{"formula": "HgCdSTe", "sg": "R3m", "case": "(11-20) surface, 4.4 Å film", "xc": "DFT (PBEsol)", "ionization potential [eV]": 5.55}
{"formula": "YCo2Ni2B", "sg": "C222", "xc": "DFT (PBEsol)", "remark": "doubtful", "net moment [μB per atom]": 0.11}
{"formula": "MgNaBO3", "sg": "C2/c", "case": "point defect Ge_B, with 25% germanium", "xc": "DFT (PBE)", "net spin moment of the cell [μB]": 1.004, "largest spin moment on one atom [μB]": 0.249}
{"formula": "Ta", "sg": "Im-3m", "case": "(110) surface, 9.3 Å film", "measured": "bulk Ta (Im-3m): band gap = 0 eV (a metal, no gap)", "xc": "DFT (PBEsol)", "calculated band gap [eV]": 0.00}
{"formula": "sphalerite-type cadmium(II) telluride(110) surface", "case": "d_slab = 13.6 Å", "xc": "PET-OMat-S (machine-learned potential)", "surface energy [J/m²]": 0.19}
{"formula": "BiAgBa", "sg": "P63/mmc", "case": "neutral point defect H_i, 24-atom supercell", "xc": "DFT (r2SCAN)", "largest shift of a host atom [Å]": 0.293}
{"formula": "NiCu2", "sg": "C2/m", "case": "(100) surface, 7.6 Å film", "xc": "EAM (force field)", "surface energy [J/m²]": 2.59}
{"formula": "Cu2Pt", "sg": "P21/m", "xc": "MEAM (force field)", "volume [Å³ per atom]": 13.1}
{"formula": "ordered Sc0.5Ga0.5N(11-20) surface", "sg": "P3m1", "case": "d_slab = 5.0 Å", "xc": "hybrid DFT (HSE06)", "calculated smallest direct gap [eV]": 2.688}
{"formula": "W3Ge2Si4(100) surface", "sg": "Fmm2", "case": "d_slab = 9.2 Å", "xc": "DFT (PBE)", "mean distance to the nearest neighbour [Å]": 2.551, "distance between the film's outermost nuclei [Å]": 7.449, "shortest distance between two atoms [Å]": 2.507}
{"formula": "ordered Hf0.5Zr0.5SeTe", "sg": "C2/m", "xc": "DFT (PBE)", "density of states within about 0.2 eV of the Fermi level [states/eV per atom]": 0.195}
{"formula": "ordered PbSe0.5Te0.5(11-20) surface", "sg": "R-3m", "case": "d_slab = 8.9 Å", "xc": "DFT (PBEsol)", "ionization potential [eV]": 4.76}
{"formula": "ordered Sn0.25Ge0.5Si0.25O2", "sg": "Pmmn", "xc": "DFT (PBEsol)", "volume [Å³ per atom]": 9.7}
{"formula": "Nb3W5Se8S8", "sg": "P1", "xc": "PBE+D3(BJ)", "density [g/cm³]": 7.543, "mean distance to the nearest neighbour [Å]": 2.457, "lattice constant a [Å]": 6.540, "lattice constant b [Å]": 6.541, "lattice constant c [Å]": 12.73, "mean distance from W to its 6 nearest neighbours [Å]": 2.478}
{"formula": "CoRuSi2(100) surface", "sg": "P21", "case": "d_slab = 9.2 Å", "xc": "DFT (PBE)", "surface energy [J/m²]": 2.35}
{"formula": "Pd2CaGe2(100) surface", "sg": "I4/mmm", "case": "d_slab = 6.5 Å", "xc": "MACE-MPA-0 (machine-learned potential)", "surface energy [J/m²]": 0.88}